Calculated properties

| Crystal | Symmetry | Case | expt. | Functional | Result |
|---|---|---|---|---|---|
| rhombohedral GeTe | - | -0.8% biaxial strain parallel to (0001) | unstrained GeTe (R3m): Poisson's ratio = 0.27 (resonant ultrasound spectroscopy at room temperature) | PBEsol | elastic constant C13 26.67 GPa; elastic constant C33 56.86 GPa; elastic constant C44 45.29 GPa; energy relative to the unstrained cell 1.097 meV/atom; mean in-plane stress, positive in tension -0.829 GPa; Poisson's ratio (Hill average) 0.194 |
| D022 TiAl3 | I4/mmm | - | C13 = 45.5 GPa (tetragonal, single crystal), C33 = 217.5 GPa (tetragonal, single crystal), C44 = 92 GPa (tetragonal, single crystal) | r2SCAN | elastic constant C13 49.76 GPa; elastic constant C33 236.4 GPa; elastic constant C44 104.4 GPa; Drude plasma energy (mean over directions) 4.412 eV; Drude plasma energy (in the basal plane) 4.543 eV; Drude plasma energy (along c) 4.136 eV |
| NiAs-type SnCu | P63/mmc | - | - | PBEsol | elastic constant C13 56.45 GPa; elastic constant C33 166.7 GPa; elastic constant C44 54.92 GPa; Poisson's ratio (Hill average) 0.312; longitudinal speed of sound in a polycrystal 4.181 km/s; transverse speed of sound in a polycrystal 2.186 km/s |
| ordered Ga0.5Al0.5P | P-4m2 | - | - | PBEsol | elastic constant C13 63.13 GPa; elastic constant C33 131.1 GPa; elastic constant C44 62.87 GPa; Poisson's ratio (Hill average) 0.259; Vickers hardness (empirical estimate) 7.430 GPa; longitudinal speed of sound in a polycrystal 6.829 km/s |
| Os | P63/mmc | - | C13 = 217.8 GPa (single crystal, 300 K), C33 = 819.9 GPa (single crystal, 300 K), C44 = 259.2 GPa (single crystal, 300 K), Poisson's ratio = 0.25 (hexagonal, 293 K), longitudinal speed of sound = 5750 m/s (polycrystal, 293 K), transverse speed of sound = 3340 m/s, or 3.34 km/s (hcp) | r2SCAN+rVV10 | elastic constant C13 250.0 GPa; elastic constant C33 894.5 GPa; elastic constant C44 274.1 GPa; Poisson's ratio (Hill average) 0.240; longitudinal speed of sound in a polycrystal 6.017 km/s; transverse speed of sound in a polycrystal 3.518 km/s |
| ordered In0.5Al0.5N | R3m | - | - | PBEsol | elastic constant C13 89.17 GPa; elastic constant C33 344.9 GPa; elastic constant C44 61.19 GPa; Poisson's ratio (Hill average) 0.300; Vickers hardness (empirical estimate) 11.29 GPa; longitudinal speed of sound in a polycrystal 6.912 km/s |
| CsSnAs | P63mc | - | - | PBEsol+D3(BJ) | elastic constant C13 19.59 GPa; elastic constant C33 53.44 GPa; elastic constant C44 22.66 GPa; Poisson's ratio (Hill average) 0.255; longitudinal speed of sound in a polycrystal 3.179 km/s; transverse speed of sound in a polycrystal 1.823 km/s |
| ordered AlP0.5As0.5 | P-4m2 | +1% biaxial strain parallel to (001) | - | PBEsol | elastic constant C13 57.91 GPa; elastic constant C33 109.5 GPa; elastic constant C44 55.45 GPa; energy relative to the unstrained cell 1.531 meV/atom; mean in-plane stress, positive in tension 1.135 GPa; Poisson's ratio (Hill average) 0.264 |
| HfWSi | I4mm | - | - | PBEsol | elastic constant C13 129.8 GPa; elastic constant C33 293.1 GPa; elastic constant C44 65.06 GPa; Drude plasma energy (mean over directions) 3.760 eV; Drude plasma energy (in the basal plane) 3.717 eV; Drude plasma energy (along c) 3.845 eV |
| Hf2Li | I4/mmm | - | - | PBEsol | elastic constant C13 40.62 GPa; elastic constant C33 36.48 GPa; elastic constant C44 44.15 GPa; Drude plasma energy (mean over directions) 3.817 eV; Drude plasma energy (in the basal plane) 3.902 eV; Drude plasma energy (along c) 3.641 eV |
| Al2CuIr | P4/mmm | - | - | PBEsol | elastic constant C13 152.9 GPa; elastic constant C33 219.0 GPa; elastic constant C44 118.6 GPa; Drude plasma energy (mean over directions) 5.626 eV; Drude plasma energy (in the basal plane) 5.080 eV; Drude plasma energy (along c) 6.583 eV |
| Zn2MgO3 | I-4m2 | - | - | PBEsol | elastic constant C13 123.7 GPa; elastic constant C33 155.9 GPa; elastic constant C44 67.26 GPa; Poisson's ratio (Hill average) 0.364; longitudinal speed of sound in a polycrystal 6.348 km/s; transverse speed of sound in a polycrystal 2.938 km/s |
| Ca2AsBr | R-3m | - | - | PBEsol+D3 | elastic constant C13 26.56 GPa; elastic constant C33 56.39 GPa; elastic constant C44 27.51 GPa; Poisson's ratio (Hill average) 0.243; longitudinal speed of sound in a polycrystal 4.468 km/s; transverse speed of sound in a polycrystal 2.602 km/s |
| CsBi | P4/mmm | - | - | r2SCAN | elastic constant C13 10.77 GPa; elastic constant C33 61.76 GPa; elastic constant C44 18.97 GPa; Poisson's ratio (Hill average) 0.172; longitudinal speed of sound in a polycrystal 2.603 km/s; transverse speed of sound in a polycrystal 1.638 km/s |
| MgGeN2 | R-3m | +3% biaxial strain parallel to (0001) | - | PBEsol | elastic constant C13 41.54 GPa; elastic constant C33 369.5 GPa; elastic constant C44 119.4 GPa; energy relative to the unstrained cell 27.07 meV/atom; mean in-plane stress, positive in tension 14.40 GPa; Poisson's ratio (Hill average) 0.191 |
| ordered PbS0.5Se0.5 | P3m1 | - | - | revPBE | elastic constant C13 14.83 GPa; elastic constant C33 41.41 GPa; elastic constant C44 22.06 GPa; Poisson's ratio (Hill average) 0.231; longitudinal speed of sound in a polycrystal 2.735 km/s; transverse speed of sound in a polycrystal 1.617 km/s |
| hcp Hf | - | - | C13 = 65.8 GPa (hcp, single crystal, 73 K, contains 4.1 mass% Zr), C33 = 197 GPa (hexagonal, single crystal, 298 K), C44 = 55.7 GPa (hcp, 298 K), Poisson's ratio = 0.3 (hcp), longitudinal speed of sound = 3840 m/s (polycrystal), transverse speed of sound = 2000 m/s (hcp) | PBEsol | elastic constant C13 73.97 GPa; elastic constant C33 208.6 GPa; elastic constant C44 51.93 GPa; Poisson's ratio (Hill average) 0.290; longitudinal speed of sound in a polycrystal 3.716 km/s; transverse speed of sound in a polycrystal 2.020 km/s |
| Au2Lu | I4/mmm | - | - | PBEsol | elastic constant C13 92.45 GPa; elastic constant C33 246.2 GPa; elastic constant C44 50.80 GPa; Drude plasma energy (mean over directions) 5.158 eV; Drude plasma energy (in the basal plane) 5.193 eV; Drude plasma energy (along c) 5.087 eV |
| GaAlN2 | P3m1 | -2.4% biaxial strain in the (0001) plane | - | PBEsol | elastic constant C13 113.3 GPa; elastic constant C33 439.8 GPa; elastic constant C44 90.03 GPa; energy relative to the unstrained cell 18.87 meV/atom; mean in-plane stress, positive in tension -11.63 GPa; Poisson's ratio (Hill average) 0.286 |
| α-Sc | - | under an applied pressure of 4 GPa | Sc (P63/mmc) at ambient pressure: C44 = 27.5 GPa (single crystal, 300 K), Poisson's ratio = 0.269, longitudinal speed of sound = 5.57 km/s (polycrystal, transducer transit time), transverse speed of sound = 3.07 km/s (polycrystal, transducer transit time); Sc (hcp, P63/mmc) at ambient pressure: C13 = 29.4 GPa (single crystal, 298 K); Sc (α, close-packed hexagonal, P63/mmc) at ambient pressure: C33 = 105.1 GPa (single crystal, 300 K) | PBEsol | elastic constant C13 39.88 GPa; elastic constant C33 123.7 GPa; elastic constant C44 35.99 GPa; Poisson's ratio (Hill average) 0.270; longitudinal speed of sound in a polycrystal 6.011 km/s; transverse speed of sound in a polycrystal 3.375 km/s |
| InAlP2 | P3m1 | -4.5% biaxial strain in the (0001) plane | - | PBEsol | elastic constant C13 57.68 GPa; elastic constant C33 189.3 GPa; elastic constant C44 26.46 GPa; energy relative to the unstrained cell 49.88 meV/atom; mean in-plane stress, positive in tension -8.147 GPa; Poisson's ratio (Hill average) 0.333 |
| BeLiSb | P4/nmm | - | - | LDA | elastic constant C13 20.45 GPa; elastic constant C33 65.19 GPa; elastic constant C44 25.96 GPa; Poisson's ratio (Hill average) 0.271; longitudinal speed of sound in a polycrystal 4.156 km/s; transverse speed of sound in a polycrystal 2.331 km/s |
| WZrSi | P3m1 | - | - | PBEsol | elastic constant C13 141.8 GPa; elastic constant C33 247.2 GPa; elastic constant C44 78.27 GPa; Drude plasma energy (mean over directions) 4.075 eV; Drude plasma energy (in the basal plane) 4.427 eV; Drude plasma energy (along c) 3.259 eV |
| CuRuTa2 | I4/mmm | - | - | r2SCAN | elastic constant C13 189.7 GPa; elastic constant C33 338.6 GPa; elastic constant C44 108.9 GPa; Drude plasma energy (mean over directions) 5.740 eV; Drude plasma energy (in the basal plane) 5.841 eV; Drude plasma energy (along c) 5.535 eV |
| γ-TiCu | P4/nmm | - | TiCu (amorphous): Poisson's ratio = 0.36 (293 K) | PBEsol | elastic constant C13 118.0 GPa; elastic constant C33 208.5 GPa; elastic constant C44 95.51 GPa; Poisson's ratio (Hill average) 0.297; longitudinal speed of sound in a polycrystal 5.949 km/s; transverse speed of sound in a polycrystal 3.195 km/s |
| Al2ScN3 | P3m1 | - | - | PBEsol | elastic constant C13 92.41 GPa; elastic constant C33 372.2 GPa; elastic constant C44 28.29 GPa; Poisson's ratio (Hill average) 0.346; longitudinal speed of sound in a polycrystal 8.781 km/s; transverse speed of sound in a polycrystal 4.264 km/s |
| RuCuAg | P3m1 | - | - | PBEsol | elastic constant C13 113.2 GPa; elastic constant C33 292.4 GPa; elastic constant C44 57.44 GPa; Drude plasma energy (mean over directions) 6.290 eV; Drude plasma energy (in the basal plane) 6.858 eV; Drude plasma energy (along c) 4.964 eV |
| Al2InP2Sb | I-4m2 | - | - | PBEsol | elastic constant C13 51.41 GPa; elastic constant C33 98.44 GPa; elastic constant C44 44.64 GPa; Poisson's ratio (Hill average) 0.279; Vickers hardness (empirical estimate) 5.256 GPa; longitudinal speed of sound in a polycrystal 5.376 km/s |
| 1T-SnS2 | - | -1.5% biaxial strain parallel to (0001) | unstrained SnS2 (2H (also labelled 1T), trigonal berndtite, P-3m1): C33 = 39 GPa (single crystal, 295 K, rho*v_L^2 from time-domain Brillouin scattering velocity) | PBE+D3(BJ) | elastic constant C13 14.13 GPa; elastic constant C33 32.33 GPa; elastic constant C44 10.04 GPa; Poisson's ratio (Hill average) 0.247 |
| Li2CN2 | I4/mmm | uniaxially strained by +1% along [001] | - | PBEsol | elastic constant C13 41.67 GPa; elastic constant C33 145.0 GPa; elastic constant C44 7.89 GPa; energy relative to the unstrained cell 0.326 meV/atom; uniaxial stress, positive in tension 1.021 GPa; Poisson's ratio (Hill average) 0.352 |
| SrGa2 | P6/mmm | - | - | PBEsol | elastic constant C13 21.82 GPa; elastic constant C33 66.56 GPa; elastic constant C44 29.29 GPa; Poisson's ratio (Hill average) 0.206; longitudinal speed of sound in a polycrystal 4.292 km/s; transverse speed of sound in a polycrystal 2.613 km/s |
| D022-Ga3Ti | I4/mmm | - | - | PBEsol | elastic constant C13 52.85 GPa; elastic constant C33 213.3 GPa; elastic constant C44 80.98 GPa; Poisson's ratio (Hill average) 0.205; longitudinal speed of sound in a polycrystal 5.662 km/s; transverse speed of sound in a polycrystal 3.447 km/s |